Computed values

orthorhombic Ba2Pd2SiGe5 (Amm2) / PET-OMat-S (machine-learned potential) / volume: 22.0 Å³/atom
tetragonal GaSc4N5 (I-4) / PBEsol / one-third of the trace of the high-frequency dielectric tensor: 6.658 / directionally averaged long-wavelength refractive index: 2.580 / linear birefringence (e-ray index minus o-ray index): 0.001
tetragonal LaNiAl (P4/nmm) / optB88-vdW / density of states within about 0.2 eV of the Fermi energy: 0.705 states/eV per atom
wurtzite InSb (P63mc), +1.5% strain along [0001], no Poisson relaxation / PET-OMat-S (machine-learned potential) / E(ε) − E(0): 1.935 meV/atom / σ_uniaxial (tensile > 0): 1.095 GPa
trigonal RbMgInBr6 (P312) / PBEsol / elastic tensor component C33: 13.78 GPa / elastic tensor component C44: 5.73 GPa / Poisson's ratio νH in the Hill approximation: 0.314 / longitudinal wave velocity of the polycrystalline aggregate: 2.455 km s⁻¹ / transverse sound velocity vt of the polycrystalline aggregate: 1.278 km s⁻¹ / elastic-constant Debye temperature TD: 130.2 K
CsK3Au2Bi2 (Pm) / r²SCAN (remark: doubtful) / one-third of the trace of the high-frequency dielectric tensor: 7.692 / directionally averaged long-wavelength refractive index: 2.773
hexagonal Sc2TeSe (P-6m2), +4.5% strain along [0001], no Poisson relaxation / LDA / density of states within about 0.2 eV of the Fermi energy: 0.844 states/eV per atom / average vF: 2.866 10⁵ m/s / E(ε) − E(0): 19.34 meV/atom / σ_uniaxial (tensile > 0): 5.777 GPa
SrMgSbH (P3m1) / HLE17 / conduction-band effective mass: 0.32 m₀
W2RhAl (I4/mmm) / MACE-MPA-0 (machine-learned potential) / lowest optical phonon frequency at Γ (imaginary shown as negative): 40.31 cm-1
hexagonal In2O3 (P63/mmc), under an applied pressure of 4 GPa / BLYP (remark: without LO-TO splitting) / maximum zone-center phonon frequency (no LO-TO splitting): 564 cm-1; vs measured: In2O3 (Ia-3): highest zone-centre phonon 636 cm⁻¹ (at 10 K, by Raman spectroscopy, on a single crystal)
fluorite CaF2, +3.38% shear, axes [110] and [001] / r²SCAN / E(ε) − E(0): 1.684 meV/atom / stress in shear: 1.187 GPa
Au2InSi3 (P-4m2) / SOGGA / volume: 19.0 Å³/atom
monoclinic Sn7Ge6PbSi2 (Pm) / HSE06 / volume: 28.6 Å³/atom
rhombohedral PtSSe (R-3m), +3.6% shear, axes [1-100] and [0001] / HSE06+D3(BJ) / calculated direct gap Eg,dir: 1.252 eV / E(ε) − E(0): 1.200 meV/atom / stress in shear: 0.463 GPa
trigonal InAlN2 (P3m1) / r²SCAN / volume: 12.9 Å³/atom
8H-SiC (P63mc), -1.5% [1-100] uniaxial strain / Tersoff (force field) / volume: 10.3 Å³/atom; vs measured: unstrained SiC (8-layer polytype, P63mc): volume 10.34 Å³/atom (diffraction)
rhombohedral Ca3SiO5 (R3m), -0.5% uniaxial strain along [0001] / PBEsol / low-frequency dielectric constant: 10.1
monoclinic Sc2InAlGaN5 (Cm) / PBEsol / conduction-band effective mass: 0.54 m₀
LiAgZnSiSe3Te (P1) / MACE-MPA-0 (machine-learned potential) / lowest optical phonon frequency at Γ (imaginary shown as negative): 45.87 cm-1
trigonal HfSn3S4Se4 (P3m1) / HSE06+D3(BJ) / calculated direct gap Eg,dir: 1.187 eV
orthorhombic MnInSn (Pmmm) / PBEsol / density of states within about 0.4 eV of the Fermi energy: 0.672 states/eV per atom / shear modulus (VRH average): 38.39 GPa / VRH-averaged elastic modulus E: 97.28 GPa / highest Γ-point phonon frequency of the simulation cell: 238.2 cm-1 / highest spin magnetic moment among all atomic sites: 2.601 μB / Poisson's ratio νH in the Hill approximation: 0.267
hexagonal LuHBrI (P63mc) / vdW-DF / conduction-band effective mass: 0.84 m₀
rhombohedral MgBi2HfO6 (R3), +4.5% shear, axes [11-20] and [0001] / HSE06 / mean nearest-neighbor separation: 2.068 angstrom / min. O–1NN distance: 2.014 angstrom / maximum distance from O to its first-shell neighbors: 2.704 angstrom
tetragonal AlLaSn (I4/mmm) / HISS (remark: doubtful: the average over energy may be far from the value at the Fermi level itself, and can even change the other way) / density of states within about 0.2 eV of the Fermi energy: 0.454 states/eV per atom
tetragonal WCu4 (I4/mmm) / r²SCAN / volumetric mass density: 11.73 g cm⁻³ / mean nearest-neighbor separation: 2.534 angstrom / unit-cell parameter a: 2.602 angstrom / unit-cell parameter c: 18.32 angstrom / average distance from the W site to its 12 nearest neighbors: 2.677 angstrom
trigonal TiPtSSe3 (P3m1) / rVV10 / volume: 21.9 Å³/atom
ScPS2 (C2/c) / LAK / density of states within about 0.2 eV of the Fermi energy: 0.404 states/eV per atom
orthorhombic Ta3Pd (Cmmm) / EAM (force field) (remark: doubtful: it relaxed to a cell whose proportions differ from the given one's by over 8%) / shear modulus (VRH average): 53.15 GPa / VRH-averaged elastic modulus E: 144.9 GPa / Poisson's ratio νH in the Hill approximation: 0.363 / longitudinal wave velocity of the polycrystalline aggregate: 4.018 km s⁻¹ / transverse sound velocity vt of the polycrystalline aggregate: 1.865 km s⁻¹ / elastic-constant Debye temperature TD: 240.2 K
hexagonal Ti2V3CN4 (P-6m2) / PBEsol / transverse sound velocity vt of the polycrystalline aggregate: 5.302 km s⁻¹ / elastic-constant Debye temperature TD: 845.7 K
tetragonal Y3AuCu2 (P4/mmm) / HSE06 / K0: 73 GPa
monoclinic Hf2Zr2GeSi (C2) / PET-MAD-S 1.6 (machine-learned potential) / K0: 115 GPa
orthorhombic Ca2IrRhN2 (Pmmm) / HSE06 / lowest optical phonon frequency at Γ (imaginary shown as negative): 76.31 cm-1